When K4TlF5 (I4, tetragonal) (in the Rb4TlF5 lattice) is calculated with HISS, the computed direct gap Eg,dir is 6.317 eV. When Ca3GeO5 (P-43m, cubic) is calculated with DD-PBE0, the computed direct gap Eg,dir is 5.319 eV. We ran HSE06 on La4S2TeSeH4 (C2/m, monoclinic) (+1.6% isotropic strain within the (001) plane) and found that its computed direct gap Eg,dir is 2.904 eV. We ran HSE06 on K2YBiTe4 (P2/m, monoclinic) and found that its computed direct gap Eg,dir is 2.238 eV. When Cu2CdSiSeTe3 (Cm, monoclinic) is calculated with GW (G₀W₀@HSE06), the computed direct gap Eg,dir is 1.228 eV. We ran PBE0 on lithia (Li2O) (P42/mnm, tetragonal) (-1.2% isotropic strain within the (110) plane) and found that its computed direct gap Eg,dir is 5.878 eV. When SrLi6F8 (R-3, rhombohedral) is calculated with B3LYP, the computed direct gap Eg,dir is 10.09 eV. We ran HSEsol on Al2Tl2SSe3 (P3m1) (remark: doubtful: the gap is so narrow that the bands may be crossed or inverted) and found that its computed direct gap Eg,dir is 1.936 eV. We ran HISS on NaAgMgSiTe4 (I-4, tetragonal) and found that its computed direct gap Eg,dir is 2.912 eV. We ran HSE06 on RbCdAs (P4/nmm, tetragonal) and found that its computed direct gap Eg,dir is 0.937 eV. We ran RS-DDH on CaY2GeO6 (R-3) and found that its computed direct gap Eg,dir is 7.010 eV. We ran GW (G₀W₀@r2SCAN) on InGaN2 (Cm) and found that its computed direct gap Eg,dir is 1.359 eV. Experiment gives In0.5Ga0.5N (alloy, wurtzite, P63mc) a band gap of 1.75 eV (film, 295 K, optical absorption). We ran HSE06 on B5NAs4 (Imm2, orthorhombic) and found that its computed direct gap Eg,dir is 1.250 eV and its mh* (harmonic average over directions) is 0.242 m_e. When Zn3Sn2SiP6 (C2, monoclinic) (in the Zn3SiGe2P6 lattice) is calculated with HSE06, the computed direct gap Eg,dir is 1.745 eV. We ran HSE06 on magnesium cyanamide (MgCN2) (Pnma, orthorhombic) (under an applied pressure of 6 GPa) and found that its computed direct gap Eg,dir is 5.762 eV. When lanthanum dititanate (La2Ti2O7) (C2/m, monoclinic) is calculated with PBEsol, the computed direct gap Eg,dir is 4.097 eV. In the lab, La2Ti2O7 (monoclinic perovskite, P21) shows a band gap of 3.8 eV. When SrLi2SiSSe3 (Cm, monoclinic) is calculated with HSE06, the computed direct gap Eg,dir is 3.012 eV and the mh* (harmonic average over directions) is 0.653 m_e. We ran PBE0 on Ga5AlP4Sb2 (Pmm2) and found that its computed direct gap Eg,dir is 1.740 eV. When SrPdO3 (P6322, hexagonal) is calculated with PBEsol, the computed direct gap Eg,dir is 1.824 eV. When LiIrS2 (P3m1, trigonal) is calculated with evGW0@r2SCAN, the computed direct gap Eg,dir is 2.287 eV. When Sn5CdS6 (C2/m, monoclinic) is calculated with HSE06, the computed direct gap Eg,dir is 0.732 eV. When Ga3AlPSb3 (Pmm2, orthorhombic) is calculated with r2SCAN50, the computed direct gap Eg,dir is 2.933 eV. When RbKZrF6 (P312, trigonal) is calculated with HSE06, the computed direct gap Eg,dir is 9.052 eV. We ran HSE06 on CsNa2BiBr6 (R3) (+2.4% biaxial strain in the (0001) plane, other dimensions held) and found that its computed direct gap Eg,dir is 4.545 eV. When CsZnI3 (Cmc21, orthorhombic) (under an applied pressure of 6 GPa) is calculated with MS-B86bl, the computed direct gap Eg,dir is 2.911 eV. We ran r2SCAN on AgCuCo2O4 (P-6m2) and found that its computed direct gap Eg,dir is 1.409 eV. We ran vdW-DF2 on CuFe2IO6 (R3, rhombohedral) and found that its computed direct gap Eg,dir is 0.555 eV. When Cs2BaCaZnSe4 (Cm, monoclinic) (+2% isotropic strain within the (010) plane) is calculated with HSE06, the computed direct gap Eg,dir is 2.534 eV. When chalcopyrite silver aluminum diselenide (I-42d, tetragonal) (under an applied pressure of 2 GPa) is calculated with HSE06, the computed direct gap Eg,dir is 2.410 eV. In the lab, AgAlSe2 (chalcopyrite, I-42d) at ambient pressure shows a band gap of 2.55 eV. When ZrPt2SSe5 (Cm, monoclinic) is calculated with r2SCAN+rVV10, the computed direct gap Eg,dir is 1.038 eV. When HfZrNiS4 (Cm, monoclinic) (under biaxial strain of +2% in the (001) plane, other dimensions fixed) is calculated with HSE06, the computed direct gap Eg,dir is 0.992 eV, the elastic strain energy is 7.933 meV per atom and the half-trace of the in-plane stress tensor (compression negative) is 3.165 GPa. When wurtzite beryllia (-2.25% uniaxial strain parallel to [0001]) is calculated with LDA, the computed direct gap Eg,dir is 7.621 eV. When unstrained BeO (wurtzite, P63mc) is measured, the band gap is 10.63 eV (77 K, direct).